1. InCuSe₂ (No. 115): DFT-HSE06 computed Eg (direct) 0.68 eV, computed Eg^SOC 0.60 eV [measured: InCuSe2 (chalcopyrite, I-42d): band gap 1.02 eV (300 K), band gap 1.0 eV (direct)]
2. HfOS (No. 198): DFT-HSE06 computed Eg (direct) 4.78 eV, computed Eg^SOC 3.89 eV
3. Ba3MgTa2O9 (P-3m1): r²SCAN+rVV10 mass density 7.69 g/cm³, energy above the convex hull of competing phases -81 meV/atom, E_coh 6.77 eV per atom [measured: density 7.637 g/cm³ (perovskite, theoretical density from lattice constants)]
4. Cu₃Zr₄ (No. 139): DFT-r2SCAN ΔEf -0.11 eV per atom
5. Ti₈Al₇SbN₁₆ (No. 2): DFT-r2SCAN modulus of rigidity (G) 195 GPa, elastic modulus (E) 469 GPa
6. Ag3AuTe2 (I4132): a fit to the RPA's screening (on r²SCAN's bands) screening wave vector 1.29 Å⁻¹
7. La2ZnBi4 (P-4m2), (001) surface: r²SCAN+rVV10 specific surface energy 0.95 J/m2
8. Na2Ca2(CO3)3 (Amm2): DFT-r2SCAN compression modulus 68 GPa [measured: bulk modulus 56.6 GPa (single crystal, single-crystal X-ray diffraction to 14 GPa)]
9. Sc₂Cl₃ (No. 12): vdW-DF3-opt2 net magnetic moment μ 0.00 Bohr magnetons per atom
10. VLuO₄ (No. 63): DFT-r2SCAN ΔEf -3.17 eV per atom
11. CuYSrS₃ (No. 62): DFT-HSE06 computed Eg (direct) 2.28 eV, computed Eg^SOC 2.28 eV, mass density 4.25 g/cm³, energy above the convex hull of competing phases -50 meV/atom
12. Zn₂HgTe₃ (No. 9): DFT-HSE06 computed E_gap 1.44 eV